Calculated properties

PdAgGa4 (space group Fddd, no. 70); r²SCAN; (ρλ)_max (worst transport axis): 12.7 ×10⁻¹⁶ Ω m²
Ti3Zn3C (space group Fd-3m); r²SCAN; magnetic polarization J: 0.12 T; P(EF): 23 %
Ag2AuSb (space group I4/mmm, no. 139); r²SCAN; g(EF): 0.33 per eV per atom
Fe2Sb3Te (space group Pm, no. 6); r²SCAN; 11 component of the elastic stiffness tensor in Voigt notation: 163 GPa; 12 component of the elastic stiffness tensor in Voigt notation: 67.1 GPa; 13 component of the elastic stiffness tensor in Voigt notation: 37.7 GPa; 22 component of the elastic stiffness tensor in Voigt notation: 71.7 GPa; 23 component of the elastic stiffness tensor in Voigt notation: 18.4 GPa; 33 component of the elastic stiffness tensor in Voigt notation: 207 GPa
CuFe2Ti3(PO4)6 (space group P1); r²SCAN+U; mean Bader effective charge QB of Cu: 1.39 e; mean Bader effective charge QB of Fe: 1.58 e; mean Bader effective charge QB of Ti: 2.48 e; mean Bader effective charge QB of P: 3.90 e; mean Bader effective charge QB of O: -1.48 e
BaPtZn2Ge (space group I4mm, no. 107); r²SCAN; Ba-site Vzz: 6.23 ×10²¹ V/m²; quadrupole asymmetry parameter for barium: 0.00; Ba quadrupolar coupling constant CQ (absolute value): 35.5 MHz; highest zero-field quadrupole resonance frequency of the Ba nuclei: 17.8 MHz; Zn-site Vzz: -1.62 ×10²¹ V/m²; quadrupole asymmetry parameter for zinc: 0.92
LiFe6Ge5 (space group R-3m, no. 166); r²SCAN; Fe 3d electron count per atom (filled states): 6.8; centre of gravity of the occupied Fe 3d states with respect to the Fermi energy: -2.88 eV; Ge 4s electron count per atom (filled states): 1.5; centre of gravity of the occupied Ge 4s states with respect to the Fermi energy: -9.35 eV; Ge 4p electron count per atom (filled states): 3.1; centre of gravity of the occupied Ge 4p states with respect to the Fermi energy: -4.05 eV
Sc4BiAs2 (space group Cmcm, no. 63); r²SCAN; Sc 3d partial density of states at the Fermi level per eV per Sc atom: 0.91; Bi 6s partial density of states at the Fermi level per eV per Bi atom: 0.003; Bi 6p partial density of states at the Fermi level per eV per Bi atom: 0.091; As 4s partial density of states at the Fermi level per eV per As atom: 0.004; As 4p partial density of states at the Fermi level per eV per As atom: 0.058
RbTl4I5 (space group Immm, no. 71); r²SCAN shifted to the HSE06 gap + spin-orbit coupling; refractive index along the a axis at 589 nm: 2.52; refractive index along the b axis at 589 nm: 2.54; nc(589 nm): 2.50
CuMnS2 (space group R3m, no. 160); r²SCAN; E_form: -0.68 eV/atom
LiPN2 (space group P4_32_12, no. 96); HSE; theoretical direct band gap: 5.92 eV; theoretical band-gap energy (incl. SOC): 5.83 eV
D03 Fe3Ge; r²SCAN; magnetic moment: 1.79 μ_B/atom [experiment: saturation moment per atom = 1.323 μB (saturation magnetisation)]
LaYAu2Bi4 (space group P4mm, no. 99); r²SCAN+rVV10; 450 nm reflectance: 61 %; 550 nm reflectance: 63 %; 633 nm reflectance: 63 %; 650 nm reflectance: 63 %
La5RuTe2 (space group Pbam, no. 55); r²SCAN+rVV10; La 5d electron count per atom (filled states): 2.3; centre of gravity of the occupied La 5d states with respect to the Fermi energy: -1.90 eV; La 4f electron count per atom (filled states): 0.2; centre of gravity of the occupied La 4f states with respect to the Fermi energy: -1.71 eV; Ru 4d electron count per atom (filled states): 7.2; centre of gravity of the occupied Ru 4d states with respect to the Fermi energy: -2.31 eV
YPt2Ge2 (space group P4/nmm, no. 129); r²SCAN; Y 4d partial density of states at the Fermi level per eV per Y atom: 0.72; Pt 5d partial density of states at the Fermi level per eV per Pt atom: 0.37; Ge 4s partial density of states at the Fermi level per eV per Ge atom: 0.087; Ge 4p partial density of states at the Fermi level per eV per Ge atom: 0.34
La2(CN2)NI (space group Cmmm); r²SCAN; electron effective mass along c: 0.76 m_0; b-axis electron effective mass: 0.85 m_0; me* along a: 1.2 m_0
Te3Se (space group Im-3m, no. 229); r²SCAN+rVV10; DOS(EF) (with SOC): 0.53 per eV per atom
Sr2NiGa (space group R3m, no. 160); r²SCAN+rVV10; lightness (L*): 82; redness (a*): -3; CIELAB b*: 6; CIE 1976 a,b chroma: 7
C6H16ClN (space group P31c); r²SCAN + spin-orbit coupling; r²SCAN energy gap with spin-orbit interaction: 6.26 eV
Rb3Ce2PuS6 (space group C2/m, no. 12); r²SCAN+rVV10; cell volume per atom: 29.2 Å³/atom
Ag3PuCl6 (space group R-3, no. 148); r²SCAN+U; mean Bader effective charge QB of Ag: 0.64 e; mean Bader effective charge QB of Pu: 2.05 e; mean Bader effective charge QB of Cl: -0.66 e
Sr2MgRh4Sb3 (space group P-4m2); r²SCAN; 450 nm reflectance: 47 %; 550 nm reflectance: 55 %; 633 nm reflectance: 52 %; 650 nm reflectance: 52 %
NaLiHfCl6 (space group P-31c, no. 163); r²SCAN+rVV10; VB1–VB2 splitting: 0.00 eV
SnTa3Se6 (space group P63/mcm); HSE; theoretical band gap Eg: 0.00 eV